| Formula | Symmetry | Case | Functional | Remark | Result | measured |
|---|---|---|---|---|---|---|
| Cu2 Mg1 Sn1 Te4 | I-42m | - | r²SCAN+rVV10 | - | V/N 30 Å3/atom | - |
| Ni6 Pr12 Tl1 (111) surface | Im-3 | spin-restricted | DFT-r2SCAN | - | surface energy γ 0.9 J/m² | - |
| Au2 Pd7 Ta3 (118) surface | I4/mmm | - | DFT-r2SCAN | - | vacuum work function 4.7 eV | - |
| GeV4Se4S4 | F-43m | - | DFT-r2SCAN | - | energy gain of the most stable altermagnetic configuration over the lowest non-altermagnetic one -9.4 meV per magnetic atom | - |
| CuSbS | Pnma | - | DFT-HSE06 | - | E-modulus 67.5 GPa; elastic shear modulus 26 GPa; bulk modulus of elasticity 55 GPa | - |
| Au1 Bi1 Li3 | R3m | - | DFT-r2SCAN | - | V/N 19 Å3/atom | - |
| Ge1 Mg1 Mn1 (001) surface | P4/nmm | - | DFT-r2SCAN | - | vacuum work function 3.5 eV | - |
| Cu3 Ge5 K2 O14 | P-1 | - | r²SCAN+U | - | bulk elastic modulus 62 GPa | - |
| Ga10 La2 Ni1 | I4/mmm | - | DFT-r2SCAN | - | net spin moment 0.0 μB/atom | - |
| Fe1 Mg3 O4 | I4/mcm | - | r²SCAN+U | - | elastic shear modulus 114 GPa; E-modulus 279 GPa | - |
| TmPd2Sn | Fm-3m | - | r²SCAN+rVV10 | - | E_form -1.0 eV per atom | - |
| lithium dihydrogen arsenate | Pna21 | - | DFT-r2SCAN | - | elastic shear modulus 17 GPa; E-modulus 43 GPa | - |
| L11 PdAg (02-21) surface | - | - | DFT-r2SCAN | - | vacuum work function 4.7 eV | - |
| Li2SnS3 | C2/c | - | r²SCAN+rVV10 | - | V/N 18 Å3/atom | volume 18.06 Å³/atom (296 K, diffraction) |
| B2 Co2 Hf1 (114) surface | I4/mmm | spin-restricted | DFT-r2SCAN | - | surface energy γ 3.0 J/m² | - |
| natisite-type lithium vanadyl silicate | - | - | r²SCAN+U | - | E_form -2.7 eV per atom | - |
| Cd1 Mn1 Te3 Zn1 | Imm2 | - | DFT-HSE06 | - | net spin moment 0.0 μB/atom | - |
| Au3 Ba1 Sb1 | Cmcm | - | DFT-r2SCAN | - | elastic shear modulus 16 GPa; E-modulus 46 GPa | - |
| La3SnSi | Cmcm | - | r²SCAN+rVV10 | - | density ρ 6.39 g/cm3; ΔE vs. competing phases 70 meV per atom; cohesive energy 4.94 eV per atom; DOS at the Fermi level 0.43 per eV per atom | - |
| In1 Na1 Te2 | Ibam | spin-restricted | r²SCAN+rVV10 | - | density ρ 5.27 g/cm3; cohesive energy 2.93 eV per atom | - |
| In3 S6 Sc1 | R3 | - | DFT-HSE06 | - | calculated band-gap energy 2.4 eV | - |
| HfZn | Pm-3m | (110) surface | DFT-r2SCAN | - | surface energy γ 1.9 J/m² | - |
| Li2 O7 S2 | Pnma | - | DFT-r2SCAN | - | bulk elastic modulus 39 GPa | - |
| Ag4 Hg3 Se9 Sn2 (010) surface | P1 | - | r²SCAN+rVV10 | perhaps lowered by a distortion | surface energy γ 0.4 J/m² | - |
| Be1 Fe1 | P4/mmm | - | DFT-r2SCAN | - | elastic shear modulus 89 GPa; E-modulus 224 GPa | - |
| Mg2 O7 Ta2 | P21/c | - | DFT-r2SCAN | - | E_form -3.1 eV per atom | - |
| zirconium monogermanide | Pnma | - | DFT-r2SCAN | - | V/N 19 Å3/atom | - |
| Li6 O7 Ti2 | C2/c | - | DFT-r2SCAN | - | net spin moment 0.0 μB/atom | - |
| BaAlSi5O2N7 | P1 | - | DFT-r2SCAN | - | elastic shear modulus 93 GPa; E-modulus 236 GPa | - |
| Hf1 In1 Ir2 | I4/mmm | - | DFT-r2SCAN | - | net spin moment 0.0 μB/atom | - |
| As5 Ba8 H1 | C2 | - | DFT-r2SCAN | - | net spin moment 0.0 μB/atom | - |
| Ag5Cr2F12 | P-1 | - | r²SCAN+U | - | density ρ 5.43 g/cm3; ΔE vs. competing phases 12 meV per atom; DOS at the Fermi level 0.30 per eV per atom | - |